MnGaLi2Se4 (space group P2/m, No. 10), spin-paired calculation by AM05 (remark: doubtful: it includes the strain energy of another functional's geometry) -> energy difference ΔE with respect to the ferromagnetically initialised state 888.6 meV per Mn atom
MgHg2S3 (space group Cc), +2.4% uniaxial strain along [010] by HSE06 hybrid DFT -> computed bandgap 1.6 eV
ScCs2I5 (space group P4/mmm, No. 123), uniaxial [001] strain of +1.5% by MS-PBEl -> strain energy per atom 0.899 meV per atom, tension-positive uniaxial stress 0.338 GPa
CoRu2Nb (space group Pmm2, No. 25) by r2SCAN meta-GGA -> cell length a 3.790 Å, b-axis length 3.814 Å, c-axis lattice parameter 7.539 Å, crystal density 10.79 g cm⁻³, mean nearest-neighbour distance 2.638 Å
Cu6Ba3SiGe2 (space group C2/m, No. 12) by HSE12 -> mean atomic volume 22 Å3/atom
CsRbPdSe2 (space group C2/m), C2/m order with 36% unlike pairs by PET-OMat-S (machine-learned potential) -> E_form -0.9 eV per atom
Cd3MgSSe3 (space group P3m1, No. 156) by DFT (PBEsol) -> lowest ω_opt(Γ) (< 0 if imaginary) 27.12 1/cm
C2H6Br2SSe (space group P2_1/c, No. 14), P = 1 GPa by rVV10 (remark: without LO-TO splitting) -> highest phonon wavenumber at q = 0 (without LO–TO splitting) 3098 1/cm
MgPb4S5 (space group R-3m), -1.5% uniaxial strain along [11-20], other dimensions held by HSE06 hybrid DFT -> computed bandgap 0.6 eV
V2ZrO6 (space group Cm, No. 8), up-up-down magnetic order by r2SCAN meta-GGA -> net magnetic moment μ 0.1 Bohr magnetons per atom
MnLa3Mg (space group Pm-3m, No. 221) by WC -> E_form 0.1 eV per atom
ZnCoMn2C (space group P4/mmm, No. 123) by DFT-LDA -> electronic DOS in a window of about ±0.2 eV centered on the Fermi energy 0.941 states/eV per atom, spin polarization near EF -8.28 %, largest atomic spin magnetic moment 1.471 μ_B
AsGaO3 (space group P4mm, No. 99) by MS2 -> average electron effective mass 0.31 m_0
In3Au2Sb5 (space group C2/m) by r2SCAN meta-GGA -> mean bond length between the Au site and its 6 nearest neighbours 2.841 Å
CuCoIrNb (space group F-43m, No. 216) by MACE-MPA-0 (machine-learned potential) -> E_form -0.2 eV per atom
Pb3STeSe (space group C2/m) by HSE06 hybrid DFT -> shortest Pb–X distance (X in the first shell) 2.988 Å, d_max from Pb to its first coordination shell 3.206 Å
Sn3SSe3Te2 (space group P3m1, No. 156), ordered P3m1 structure with 25% unlike-atom pairs by r2SCAN+D3(BJ) -> electronic DOS in a window of about ±0.4 eV centered on the Fermi energy 0.228 states/eV per atom
C10H14O4Pt (space group P-1) by HSE06 hybrid DFT -> computed Eg (direct) 3.658 eV
C12H4Br4O2 (space group P2_1/c, No. 14), P = 4 GPa by rVV10 -> mean atomic volume 12 Å3/atom; vs experimental value: C12H4Br4O2 (P21/c) at ambient pressure: volume 14.55 Å³/atom (100 K, diffraction)
Ba2TiSnO6 (space group P4/mmm), +5.4% shear strain between [001] and [110] by r2SCAN meta-GGA -> average electron effective mass 0.40 m_0
ζ-Zn13Fe, biaxial ε∥ = -1.2%, (001) plane by DFT-LDA -> electronic DOS in a window of about ±0.4 eV centered on the Fermi energy 0.288 states/eV per atom
Y5Ti3N8 (space group R-3m) by HISS -> mean atomic volume 12 Å3/atom
Co5Si (space group P-62m, No. 189) by PET-OMat-S (machine-learned potential) -> mean atomic volume 11 Å3/atom
TiCdInCl6 (space group P312, No. 149) by r2SCAN meta-GGA -> Hill-averaged shear modulus GH 7.18 GPa, VRH-averaged elastic modulus E 19.12 GPa, single-crystal elastic constant C11 41.87 GPa, single-crystal elastic constant C12 23.50 GPa, single-crystal elastic constant C13 13.81 GPa, single-crystal elastic constant C33 15.48 GPa